First-principles data

hexagonal Co6TaW (P-6m2) by r2SCAN -> calculated band gap 0.00 eV
rhombohedral ordered Ga0.5Al0.5N (R3m), (0001)-plane biaxial strain: +1.6% by PBEsol on HSE06 bands with spin–orbit coupling -> electron mobility at 300 K (mean over directions) 1414 cm²/(V s), electron mobility at 300 K (in the strained plane, on average) 1475 cm²/(V s), electron mobility at 300 K (normal to the strained plane) 1293 cm²/(V s), hole mobility at 300 K (mean over directions) 47.95 cm²/(V s), hole mobility at 300 K (in the strained plane, on average) 40.16 cm²/(V s), hole mobility at 300 K (normal to the strained plane) 63.55 cm²/(V s); vs experiment: Ga0.5Al0.5N (alloy, P63mc): electron mobility 74 cm²/(V s) (film, 4.4e+18 carriers per cm³, n-type, Si-In co-doped); Ga0.5Al0.5N (alloy, wurtzite, P63mc): hole mobility 2.7 cm²/(V s) (film, 2.2e+17 carriers per cm³, p-type, Mg-doped, on AlN/sapphire template)
cubic InPd (Pm-3m) by r2SCAN -> density of states within about 0.2 eV of the Fermi level 0.311 states/eV per atom, mean Fermi velocity 11.16 10⁵ m/s, Drude plasma energy (mean over directions) 8.023 eV, resistivity times mean free path, ρλ (mean over directions) 9.005 10⁻¹⁶ Ω m²
CsK2P (Fm-3m) by PBEsol (remark: without LO-TO splitting) -> highest zone-center phonon 124 cm⁻¹
altaite (lead monotelluride) by HSE06 -> calculated smallest direct gap 1.101 eV; vs experiment: smallest direct gap 0.32 eV (rocksalt, 300 K)
trigonal Au3CsTe2 (P-3m1) by r2SCAN -> formation energy -0.46 eV per atom
Ba4Te3S (Pm-3m) by PET-OMAD-S (machine-learned potential) -> formation energy -1.79 eV per atom
cubic cesium cadmium trichloride by r2SCAN -> lattice constant a 5.260 Å, density 4.014 g/cm³, mean distance to the nearest neighbour 2.848 Å, shortest distance from Cl to its first shell of neighbours 2.630 Å, longest distance from Cl to its first shell of neighbours 2.630 Å; vs experiment: a = 5.2 Å (diffraction); CsCdCl3 (P63/mmc): density 3.96 g/cm³ (single crystal, measured density)
4H-metallic silver (P63/mmc), (0001)-plane biaxial strain: -3% by EAM (force field) -> volume 16.5 Å³ per atom; vs experiment: unstrained Ag (P63/mmc): volume 18.04 Å³/atom (diffraction)
tetragonal ordered LiZnAs0.5P0.5 (P-4m2) by HSE06 -> calculated band gap 1.53 eV
AgMo3 (P4/mmm) by EAM (force field) (remark: doubtful: it relaxed to a cell whose proportions differ from the given one's by over 8%) -> elastic constant C44 103.0 GPa, Poisson's ratio (Hill average) 0.305, longitudinal speed of sound in a polycrystal 5.747 km/s, transverse speed of sound in a polycrystal 3.046 km/s, elastic Debye temperature 400.6 K
wurtzite carborundum, +1.5% shear, axes [0001] and [11-20] by PBE -> electron effective mass 0.36 electron masses; vs experiment: unstrained SiC (phase not stated): electron mass 0.6 m_e (mean value)